Calculated properties

Compound & Symmetry & System & Functional & Remark & Result & experimental value \\
\hline
PtAl3 & Cmmm, no. 65 & - & DFT-PBEsol & - & theoretical density 7.629 g/cm^3; mean NN distance 2.651 Å; unit-cell parameter a 5.302 Å; b 7.684 Å; lattice constant c 2.949 Å; Pt-site bond length averaged over the 12 nearest neighbours 2.774 Å & - \\
BiI & Fm-3m, no. 225 & - & SCAN & doubtful: it includes the strain energy of another functional's geometry & relative energy E_rel (reference: C2/m structure) 610.8 meV/atom & - \\
Co2As & P4/nmm & - & DFT-PBEsol & - & near-Fermi-level density of states (DOS, window half-width ≈ 0.2 eV) 1.273 states/eV per atom; degree of spin polarisation around EF -55.97 %; maximum local spin moment 0.525 μB & - \\
Mg & Im-3m & - & DFT-PBEsol & - & near-Fermi-level density of states (DOS, window half-width ≈ 0.2 eV) 0.424 states/eV per atom; average electron speed at the Fermi level 11.27 10⁵ m/s; elastic constant C11 35.26 GPa; elastic constant C12 37.71 GPa; elastic constant C44 31.95 GPa & - \\
Sr2HfRuO6 & P4/mbm, no. 127 & (001) plane strained biaxially by -1% & PET-MAD-S 1.6 (machine-learned potential) & - & ΔE vs. the undeformed cell 2.721 meV/atom; avg. in-plane stress (+ = tension) -3.438 GPa & - \\
TaNbS2Se2 & P-6m2, no. 187 & - & PBE+D3(BJ) & - & theoretical density 6.854 g/cm^3; mean NN distance 2.532 Å; unit-cell parameter a 3.363 Å; lattice constant c 12.27 Å; Nb-site bond length averaged over the 6 nearest neighbours 2.479 Å & - \\
PbGeSSe & Pmc2_1, no. 26 & (010) plane strained biaxially by -1% & DFT-PBEsol & doubtful & hole effective mass (harmonic mean over directions) 0.398 mₑ & - \\
zinc blende SiGe & F-43m, no. 216 & under an applied pressure of 4 GPa & GFN1-xTB (tight binding) & without LO-TO splitting & highest phonon wavenumber at q = 0 (without LO–TO splitting) 362 cm⁻¹ & Si0.5Ge0.5 (diamond-type random alloy, Fd-3m): highest zone-centre phonon 490 cm⁻¹ (film, 300 K, Raman scattering) \\
GaSbBr6 & - & 2D slab, biaxial in-plane strain ε = +3% & PET-MAD-S 1.6 (machine-learned potential) & - & ΔE vs. the undeformed cell 7.462 meV/atom; avg. in-plane σ2D (tension > 0) 0.756 N/m & - \\
TaSiC2 & P-4m2, no. 115 & - & DFT-PBE & - & lowest optical phonon frequency at Γ (imaginary shown as negative) 192.5 cm⁻¹ & - \\
GaBP2 & P3m1, no. 156 & (0001) plane strained biaxially by +1% & DFT-PBEsol & without LO-TO splitting & highest phonon wavenumber at q = 0 (without LO–TO splitting) 704 cm⁻¹ & - \\
In4P3Sb & Amm2, no. 38 & -1.2% axial strain in the [010] direction & SevenNet-0 (machine-learned potential) & - & ΔE vs. the undeformed cell 0.647 meV/atom; uniaxial stress (+ tensile, − compressive) -0.605 GPa & - \\
MgZn2S3 & Imm2, no. 44 & - & DFT-PBE & doubtful: it includes the strain energy of another functional's geometry & E_form -1.01 eV/atom & - \\
Ni2AuSn & P4/mmm, no. 123 & (001) plane strained biaxially by +3.6% & DFT (LDA) & - & near-Fermi-level density of states (DOS, window half-width ≈ 0.2 eV) 0.462 states/eV per atom; average electron speed at the Fermi level 4.507 10⁵ m/s; ΔE vs. the undeformed cell 10.42 meV/atom; avg. in-plane stress (+ = tension) 3.257 GPa & - \\
TaW3S7Se & P3m1, no. 156 & (0001) plane strained biaxially by +3% & DFT (LDA) & - & theoretical band gap 0.00 eV & - \\
Te & Pm-3m & -1.5% biaxial strain in the (110) plane & MACE-MPA-0 (machine-learned potential) & - & ΔE vs. the undeformed cell 2.067 meV/atom; avg. in-plane stress (+ = tension) -0.679 GPa & - \\